Calculated properties

According to r2SCAN meta-GGA, BeZnO<sub>2</sub> [I-42d, #122] has a bulk modulus K of 180 GPa.

At the r2SCAN meta-GGA level, Sr2IrO3 [Immm] shows a bulk modulus K of 121 GPa.

According to r2SCAN meta-GGA, SrGa2Te4 [Cccm] has a bulk modulus K of 26 GPa.

At the r2SCAN+rVV10 level, Sn<sub>2</sub>Zn<sub>2</sub>SbP<sub>3</sub> [C2, #5] shows a bulk modulus K of 68 GPa.

According to r2SCAN+rVV10, CuMnInSe3 [P-4] has a bulk modulus K of 61 GPa.

According to r2SCAN+D4, delta-GaSe [P63mc] has a bulk modulus K of 31 GPa. Experiment gives GaSe (P-6m2) a bulk modulus of 35.5 GPa (synchrotron X-ray diffraction in a diamond anvil cell).

At the r2SCAN+rVV10 level, AlSe [R3m, #160] shows a bulk modulus K of 31 GPa.

According to r2SCAN meta-GGA, TlSe-type InTlSe<sub>2</sub> has a bulk modulus K of 28 GPa.